C12H12Cl2CuN8O8 (C2/m): theory against experiment

### Volume
| source | value | notes |
|---|---|---|
| r²SCAN+rVV10 | 9.98 Å³/atom | calculated |
| measured | 10.77 Å³/atom | 296 K, diffraction |